Simulation summary

Compound & Space group & Case & Method & Remark & Result & measured \\
\hline
cubic MnPt3 & Pm-3m & in the MnFe3 lattice & r2SCAN & - & wavenumber of the lowest-lying optical phonon at the Brillouin zone centre (negative if imaginary) 166.4 cm^-1 & - \\
rhombohedral BeCd5Te6 & R3 & - & TASK & - & m_e* 0.16 mₑ & - \\
rhombohedral HgCd3ZnTe5 & R3m & - & r2SCAN & without LO-TO splitting & highest phonon wavenumber at q = 0 (without LO–TO splitting) 180 cm^-1 & - \\
tetragonal Fr2MnI2Cl4 & I4/mmm & +0.5% biaxial strain parallel to (001) & HSE06 & - & calculated bandgap 1.07 eV & - \\
cubic ZnCd2 & Fm-3m & - & PET-OMat-S (machine-learned potential) & - & longitudinal sound velocity v_l (polycrystalline) 2.775 km s⁻¹; polycrystalline shear wave velocity 1.042 km s⁻¹; Debye temperature (elastic) 124.3 K & - \\
monoclinic PbSnS2 & C2/m & - & PET-OMat-S (machine-learned potential) & without LO-TO splitting & highest phonon wavenumber at q = 0 (without LO–TO splitting) 223 cm^-1 & - \\
27R-SiC & R3m & +2% uniaxial strain along [0001] & LDA & - & calculated minimum vertical band gap 3.121 eV & unstrained SiC (cubic, F-43m): smallest direct gap 6.0 eV (300 K) \\
orthorhombic Cu2CdHfSe2Te2 & Fmm2 & +0.5% biaxial strain parallel to (001) & PBEsol & - & E(ε) − E(0) 0.220 meV/atom; avg. in-plane stress (+ = tension) 0.269 GPa & - \\
monoclinic Cs2NaGaI4 & P2/m & - & r2SCAN+SOC & - & mean atomic volume 45.7 A^3/atom & - \\
Mg2SiO4 & Cmc21 & - & rigid-ion Morse (force field) & - & mean atomic volume 9.1 A^3/atom & Mg2SiO4 (Pnma): volume 10.31 Å³/atom (77 K, diffraction) \\
TiMo3CN3 & P3m1 & - & r2SCAN & doubtful: the average over energy may be far from the value at the Fermi level itself, and can even change the other way & density of states N(E) averaged over approximately E_F ± 0.2 eV 0.410 states/eV per atom & - \\
TaNbAu & P4/nmm & - & PET-MAD-S 1.6 (machine-learned potential) & - & mean atomic volume 17.8 A^3/atom & - \\
rhombohedral LaPtNiAl & R3m & - & HSE06 & - & density of states N(E) averaged over approximately E_F ± 0.2 eV 0.467 states/eV per atom; mean carrier speed at the Fermi energy 5.490 10⁵ m/s & - \\
NiRh2Ga3 & P4/mmm & - & PBEsol & - & ρλ figure of merit for basal-plane transport 10.93 10⁻¹⁶ Ω m²; Poisson's ratio (Voigt–Reuss–Hill average) 0.376; longitudinal sound velocity v_l (polycrystalline) 5.144 km s⁻¹; polycrystalline shear wave velocity 2.295 km s⁻¹; Debye temperature (elastic) 328.4 K & - \\
hexagonal LuSH & P-6m2 & - & PBEsol & - & E_f -1.59 eV per atom & - \\
Rb4Na2PAs & P-6m2 & - & HSE06 & - & calculated minimum vertical band gap 0.708 eV & - \\
SrAg2GaZn & Imm2 & - & PBEsol & - & wavenumber of the lowest-lying optical phonon at the Brillouin zone centre (negative if imaginary) 29.52 cm^-1 & - \\
orthorhombic Au2B & Pnnm & in the Pt2B lattice & PBEsol & - & wavenumber of the lowest-lying optical phonon at the Brillouin zone centre (negative if imaginary) -44.67 cm^-1 & - \\
monoclinic VTiSiGe3 & C2 & - & MS0 & doubtful: it includes the strain energy of another functional's geometry & E_f -0.32 eV per atom & - \\
CsScHgBr6 & P312 & at 1 GPa & PBEsol & - & calculated bandgap 1.89 eV & - \\
cubic ZrVRu2 & Fm-3m & - & TM & - & E_f -0.34 eV per atom & - \\
hexagonal CdMoN2 & P63/mmc & - & HSE06 & without LO-TO splitting & highest phonon wavenumber at q = 0 (without LO–TO splitting) 719 cm^-1 & - \\
cubic RbPbIrH6 & F-43m & - & vdW-DF-cx & - & wavenumber of the lowest-lying optical phonon at the Brillouin zone centre (negative if imaginary) 45.33 cm^-1 & - \\
YHf2TaO8 & I-4m2 & - & PBEsol & - & mean atomic volume 13.4 A^3/atom & - \\